DFT results

At the DFT-HSE06 level, Al6AsN5 (space group P31m, #157) shows a calculated band gap of 4.0 eV.
At the rMS-RPBEl level, MnCo2Pd (space group P3m1, #156) shows a D(E) averaged from about 0.2 eV below to about 0.2 eV above EF of 0.771 states/eV per atom, a mean magnitude of the group velocity on the Fermi surface of 3.096 10⁵ m/s, a near-EF spin polarization of -54.27 % and a maximum site-projected spin moment of 3.512 μ_B.
At the DFT-HSE06 level, CrTa4NbSi6 (space group P2/m, #10) shows an enthalpy of formation of -0.1 eV/atom.
According to MACE-MPA-0 (machine-learned potential), Ru2Ta2C3 (space group C2/m, #12) has a volume per atom of 12 A^3/atom.
At the HSE06+D3(BJ) level, NiS2 (space group P63mc, #186) (-2.4% uniaxial strain along [11-20]) shows a calculated band gap of 0.0 eV. Experiment gives unstrained NiS2 (cubic pyrite, Pa-3) a band gap of 0.3 eV (300 K, optical studies).
At the PET-OMat-S+D3(BJ) (machine-learned potential) level, In7GaSe4S4 (space group P3m1, #156) (-1.5% uniaxial strain along [0001]) shows a volume per atom of 27 A^3/atom.
At the evGW0@r2SCAN level, AsCl5 (space group C2/m, #12) (at 2 GPa) shows a calculated minimum direct band gap of 3.361 eV.
At the DFT-HSE06 level, MoPdS4 (space group P21/c, #14) shows a calculated band gap of 0.0 eV.